{"formula": "tetragonal perovskite monostrontium ruthenate", "sg": "I4/mcm, no. 140", "xc": "DFT (PBE)", "magnetization M [Bohr magnetons per atom]": 0.4, "observed": "SrRuO3 (Pnma): saturation moment per atom 0.32 μB"}
{"formula": "cubic YCu2Er", "sg": "Fm-3m, no. 225", "case": "same cell size and shape as YCu2In", "xc": "PBE+U", "magnetization M [Bohr magnetons per atom]": 0.8}
{"formula": "tetragonal MnRuSn4", "sg": "I422, no. 97", "xc": "DFT (PBE)", "magnetization M [Bohr magnetons per atom]": 0.5}
{"formula": "trigonal Co3Fe", "sg": "P-3m1, no. 164", "xc": "DFT (PBEsol)", "magnetization M [Bohr magnetons per atom]": 1.8}
{"formula": "alpha-bismuth iron oxide", "case": "at 1.5 gigapascals", "xc": "DFT (r2SCAN)", "magnetization M [Bohr magnetons per atom]": 0.0, "observed": "BiFeO3 (perovskite): saturation moment per atom 0.01 μB (in a saturating field, 5 K, weak ferromagnetism of canted antiferromagnet, epitaxial film, SQUID magnetometry)"}
{"formula": "rhombohedral AsFe2SbO6", "sg": "R3m, no. 160", "xc": "DFT (PBE)", "remark": "not the ground state", "magnetization M [Bohr magnetons per atom]": 1.0}
{"formula": "rhombohedral chromium sesquioxide (Cr2O3)", "sg": "R-3c, no. 167", "xc": "DFT (PBEsol)", "remark": "not the ground state", "magnetization M [Bohr magnetons per atom]": 1.2}
{"formula": "Fe3Pt2Ni3", "sg": "P4mm", "xc": "rSCAN", "magnetization M [Bohr magnetons per atom]": 1.5}
{"formula": "tetragonal Mn6GaGe", "sg": "P4/mmm, no. 123", "xc": "DFT (PBE)", "magnetization M [Bohr magnetons per atom]": 1.4}
{"formula": "RhCu", "sg": "Pmma", "xc": "DFT (r2SCAN)", "magnetization M [Bohr magnetons per atom]": 0.5}
{"formula": "orthorhombic HfWTi2O8", "sg": "C222, no. 21", "case": "+3% biaxial strain parallel to (001)", "xc": "DFT (r2SCAN)", "magnetization M [Bohr magnetons per atom]": 0.2}
{"formula": "tetragonal manganese monoselenide (MnSe)", "sg": "I-4m2, no. 119", "case": "same cell size and shape as MnS", "xc": "SCAN", "magnetization M [Bohr magnetons per atom]": 0.0}
{"formula": "orthorhombic Sr2Mn2O5", "sg": "Pbam, no. 55", "case": "+1.5% biaxial strain parallel to (010)", "xc": "SCAN", "remark": "not the ground state", "magnetization M [Bohr magnetons per atom]": 0.9}
{"formula": "tetragonal FeCoNi", "sg": "I4mm, no. 107", "xc": "DFT (r2SCAN)", "magnetization M [Bohr magnetons per atom]": 1.8, "observed": "Fe0.333Co0.333Ni0.333 (alloy, Fm-3m): saturation moment per atom 1.702 μB (5 K, SQUID magnetometry)"}
{"formula": "hexagonal manganese monoarsenide (MnAs)", "sg": "P63/mmc, no. 194", "xc": "WC", "magnetization M [Bohr magnetons per atom]": 1.2, "observed": "saturation moment per atom 1.7 μB (hexagonal NiAs-type, single crystal, 0 K, magnetization)"}
{"formula": "hexagonal Y2MnCoO6", "sg": "P-6m2, no. 187", "case": "+2% biaxial strain parallel to (11-20)", "xc": "hybrid DFT (HSE06)", "remark": "not the ground state", "magnetization M [Bohr magnetons per atom]": 0.6}
{"formula": "NiO", "case": "sheet", "xc": "WC", "magnetization M [Bohr magnetons per atom]": 0.5}
{"formula": "triclinic V4Mn2Ni3O18", "sg": "P-1, no. 2", "xc": "PBE+U", "magnetization M [Bohr magnetons per atom]": 0.4}
{"formula": "rhombohedral V2Te3", "sg": "R-3, no. 148", "xc": "DFT (PBEsol)", "magnetization M [Bohr magnetons per atom]": 0.8}
{"formula": "hexagonal Lu2Co12Ge7", "sg": "P-6, no. 174", "xc": "DFT (PBE)", "magnetization M [Bohr magnetons per atom]": 0.1}
{"formula": "MnFeSSe", "case": "two-dimensional structure, uniaxial strain of +2.4% in the sheet plane, transverse to the shortest primitive vector", "xc": "DFT (PBEsol)", "remark": "doubtful", "magnetization M [Bohr magnetons per atom]": 0.3}
{"formula": "triclinic FeZn4O5", "sg": "P1, no. 1", "xc": "PBE+U", "magnetization M [Bohr magnetons per atom]": 0.4}
{"formula": "rhombohedral Mg2Mn3AlSe8", "sg": "R-3m, no. 166", "case": "ε_biax = +2% in the (11-20) plane, all other strains zero", "xc": "DFT (PBEsol)", "magnetization M [Bohr magnetons per atom]": 0.9}
{"formula": "orthorhombic Ni3PbTeO8", "sg": "Fdd2, no. 43", "xc": "DFT (r2SCAN)", "magnetization M [Bohr magnetons per atom]": 0.0}
{"formula": "hexagonal Co5Cu", "sg": "P-62m, no. 189", "case": "+3.6% strain applied along the [1-100] axis", "xc": "DFT (LDA)", "magnetization M [Bohr magnetons per atom]": 1.3}
{"formula": "trigonal TaNbMo2Co8", "sg": "P3m1, no. 156", "case": "+2% strain applied along the [1-100] axis", "xc": "DFT (r2SCAN)", "remark": "doubtful", "magnetization M [Bohr magnetons per atom]": 1.2}
{"formula": "rhombohedral YCo3B4O12", "sg": "R32, no. 155", "xc": "PBE+U", "magnetization M [Bohr magnetons per atom]": 0.0}
{"formula": "tetragonal Cs2Na4Ni2O5", "sg": "P42/mnm, no. 136", "xc": "PBE+U", "magnetization M [Bohr magnetons per atom]": 0.0}
{"formula": "monoclinic VPt3S8", "sg": "P2/m, no. 10", "case": "same cell size and shape as VPt3Se8", "xc": "PBE+D3(BJ)", "magnetization M [Bohr magnetons per atom]": 0.1}
{"formula": "trigonal AsVS2Se2", "sg": "P3m1, no. 156", "xc": "PBE+D3(BJ)", "magnetization M [Bohr magnetons per atom]": 0.1}
{"formula": "CuCrV2O8", "sg": "C2/m", "xc": "PBE+U", "magnetization M [Bohr magnetons per atom]": 0.1}
{"formula": "Mg3CuO4", "sg": "Pm-3m", "case": "on the lattice of Mg3CdO4", "xc": "hybrid DFT (HSE06)", "magnetization M [Bohr magnetons per atom]": 0.0}